First-principles data

Crystal & Space group & System & Theory & Remark & Result & experimental value \\
\hline
ZrFe$_{2}$Ge & Fm-3m, no. 225 & - & vdW-DF & doubtful: the gap is so narrow that the bands may be crossed or inverted & theoretical E$_{g}$ (direct) 0.156 eV & - \\
InSeCl7 & P1 & - & r2SCAN+D4 & - & theoretical E$_{g}$ (direct) 3.342 eV & - \\
C$_{13}$H$_{12}$Cl$_{2}$N$_{2}$OZn & P-1, no. 2 & - & r2SCAN+rVV10 & - & theoretical E$_{g}$ (direct) 2.393 eV & - \\
SiCl$_{2}$F$_{3}$I & Cmce, no. 64 & at a pressure of 1 GPa & DSH & - & theoretical E$_{g}$ (direct) 5.489 eV & - \\
SnBi2ZrO6 & R3 & +3% shear strain between [0001] and [1-100] & HSE & - & theoretical E$_{g}$ (direct) 3.031 eV; total energy per atom referenced to zero strain -0.523 meV per atom; shear stress -0.099 GPa & - \\
Sn2PtS6 & C2/m & at 6 GPa & HSE06+D3(BJ) & - & theoretical E$_{g}$ (direct) 2.034 eV; reciprocal of the direction-averaged inverse hole effective mass 0.478 m_e & - \\
ordered Zn₀.₅Cd₀.₅S₀.₂₅Se₀.₂₅Te₀.₅ & Amm2 & - & HSE06@PBE & - & theoretical E$_{g}$ (direct) 1.332 eV & - \\
C$_{14}$H$_{24}$Pb$_{2}$ & C2/m, no. 12 & - & HISS & - & theoretical E$_{g}$ (direct) 5.997 eV & - \\
Rb2AgCoCl6 & P-3m1 & - & r²SCAN & - & theoretical E$_{g}$ (direct) 1.196 eV & - \\
Sn$_{3}$PtS$_{8}$ & P-3m1, no. 164 & - & HSE06+D3(BJ) & - & theoretical E$_{g}$ (direct) 2.350 eV & - \\
Ag$_{6}$AsPSe$_{8}$ & Pm, no. 6 & - & DFT-LDA & doubtful: the gap is so narrow that the bands may be crossed or inverted & theoretical E$_{g}$ (direct) 0.135 eV & - \\
C14H14Cl2N2OZn & P-1 & - & r2SCAN+D4 & - & theoretical E$_{g}$ (direct) 2.187 eV & - \\
Cs$_{2}$AgBiBr$_{6}$ & Fm-3m, no. 225 & - & HSE06@PBE & - & theoretical E$_{g}$ (direct) 3.217 eV & Cs2AgBiBr6 (Fm-3m): smallest direct gap 2.5 eV (film, optical absorption) \\
La2S2Te & P-3m1 & - & WC & - & theoretical E$_{g}$ (direct) 2.059 eV & - \\
Ba$_{2}$OTe & P4/nmm, no. 129 & - & HSE & - & theoretical E$_{g}$ (direct) 2.658 eV; optical transition energy (median) 6.414 eV & optical gap 3.0 eV (approximate value) \\
BaPb$_{2}$Ta$_{2}$O$_{8}$ & R3m, no. 160 & - & r²SCAN & - & theoretical E$_{g}$ (direct) 4.221 eV & - \\
Ba2LaNbO6 & C2/m & -3% uniaxial strain along [010] & TM & - & theoretical E$_{g}$ (direct) 3.323 eV & - \\
HfSnSe4 & P-3m1 & +2% biaxial strain in the (0001) plane & PBE0 & - & theoretical E$_{g}$ (direct) 2.522 eV & - \\
half-Heusler TiPtGe & F-43m & +1.2% biaxial strain in the (110) plane & GGA-PBEsol & - & theoretical E$_{g}$ (direct) 1.658 eV & - \\
Mg$_{2}$Cd$_{5}$S$_{5}$Se$_{2}$ & R3m, no. 160 & - & r²SCAN & - & theoretical E$_{g}$ (direct) 0.924 eV & - \\
KHSO$_{3}$ & P-1, no. 2 & - & TM & - & theoretical E$_{g}$ (direct) 5.064 eV & - \\
Si2HCl5 & P21/c & +1.2% uniaxial strain along [001] & HSE06+D3 & - & theoretical E$_{g}$ (direct) 6.194 eV & - \\
Ba$_{3}$As$_{2}$S$_{8}$ & P-3m1, no. 164 & (0001) biaxial strain, ε = +1.5% & HSE & - & theoretical E$_{g}$ (direct) 2.398 eV; reciprocal of the direction-averaged inverse hole effective mass 0.842 m_e; optical transition energy (median) 7.346 eV & - \\
Pd$_{3}$ZnO$_{6}$ & Cmmm, no. 65 & uniaxial strain ε = -1.5% along [010] & CAM-B3LYP & - & theoretical E$_{g}$ (direct) 4.069 eV; optical transition energy (median) 7.072 eV & - \\